Simulation summary

Calculations on ScGaO3 (Pnma, orthorhombic) with HSE yield a computed E_gap of 6.2 eV. Calculations on Cs2NaTaTe4 (Fddd, orthorhombic) with HSE yield a computed E_gap of 2.2 eV. Calculations on the (310) surface of La3PbC (Pm-3m) with r2SCAN+rVV10 yield a work function Φ of 2.6 eV. With r²SCAN, we obtain for Nb4W2AgBi (Cmcm, orthorhombic) a magnetic moment of 0.0 Bohr magnetons per atom. With r²SCAN, we obtain for ScHf2ZrN5 (Cmcm) a bulk modulus B0 of 231 GPa. With HSE, we obtain for Lu2PaNbO8 (I-4, tetragonal) a V/N of 12 A^3/atom. With HSE, we obtain for sodium calcium orthophosphate (NaCaPO4) (Pnma, orthorhombic) a computed E_gap of 6.6 eV. Calculations on KInO2 (R-3m, rhombohedral) with r2SCANh yield a formation energy from the elements of -1.8 eV per atom. With r²SCAN, we obtain for Ti4Ir7Ge6 (Im-3m, cubic) a ρ of 12.71 g/cc, a formation energy ΔEcp relative to the most competing phases of 30 meV per atom, a cohesive energy of the solid of 6.05 eV per atom and a density of states at the Fermi level of 0.27 per eV per atom. Calculations on an AgCu2O4(100) slab (C2/m, monoclinic) with r²SCAN yield a work function Φ of 6.1 eV. Calculations on Sr2RuO5 (Pnma, orthorhombic) with r²SCAN yield a formation energy from the elements of -2.2 eV per atom. Calculations on Y7Sc4GaN12 (Cm, monoclinic) with a learned potential, on a structure that the potential relaxed and DFT didn't yield an equilibrium volume V0 from ML force field relaxation only (no DFT relaxation) of 13.14 A^3/atom, a formation energy from a machine-learning potential on its own relaxed structure without DFT relaxation of -1.762 eV per atom and a ML-potential decomposition energy (negative if stable, structure relaxed by the potential and not by DFT) of 131 meV per atom. With r²SCAN, we obtain for a Li2Ni2Ga3(0001) slab (R3m, rhombohedral) (without spin polarization) a surface energy σ of 0.6 J m⁻². Calculations on a Pb3Hf2O10(100) slab (P21/c, monoclinic) with r²SCAN (remark: may be polar) yield a surface energy σ of 1.0 J m⁻². With r²SCAN, we obtain for SrGa4O7 (C2/c, monoclinic) a magnetic moment of 0.0 Bohr magnetons per atom. With HSE06+D3, we obtain for (NO2)8Ag(PF6)7F6 (Cmmm, orthorhombic) a computed E_gap of 3.4 eV. With r²SCAN, we obtain for the (001) surface of TaNbPb (P4/nmm) a work function Φ of 4.2 eV. Calculations on Li5Mo7N12 (C2/m, monoclinic) with r²SCAN (remark: the magnetic order is undecided) yield a maximum local magnetic moment of 0.65 Bohr magnetons, a net magnetization of 0.05 T, an abs(P(EF)) of 41 % and a min(E_non-FM) − EFM of 1.8 meV per magnetic atom. With r2SCAN+rVV10, we obtain for AcTe3 (Cmcm) a ρ of 7.38 g/cc, a formation energy ΔEcp relative to the most competing phases of 11 meV per atom, a cohesive energy of the solid of 4.09 eV per atom and a density of states at the Fermi level of 0.20 per eV per atom. Calculations on BaRhPdBi2 (P21/m, monoclinic) with r2SCAN+rVV10 yield a shear modulus G of 24 GPa and an elastic modulus of 66 GPa. Calculations on ZnAl2SiN4 (Cm) with HSE yield a computed smallest direct band-gap energy Eg,dir of 5.25 eV. With r²SCAN, we obtain for the (101) surface of Ag23InS8Br8 (C2) a surface energy σ of 0.2 J m⁻². When RbNbO3 (P-1) is measured, the volume is 17.27 Å³/atom (diffraction). Calculations on rubidium niobate (RbNbO3) (P4mm, tetragonal) with r2SCAN+rVV10 yield a V/N of 14 A^3/atom. With r²SCAN, we obtain for strontium iodate (Sr(IO3)2) (Pa-3, cubic) a shear modulus G of 10 GPa and an elastic modulus of 24 GPa.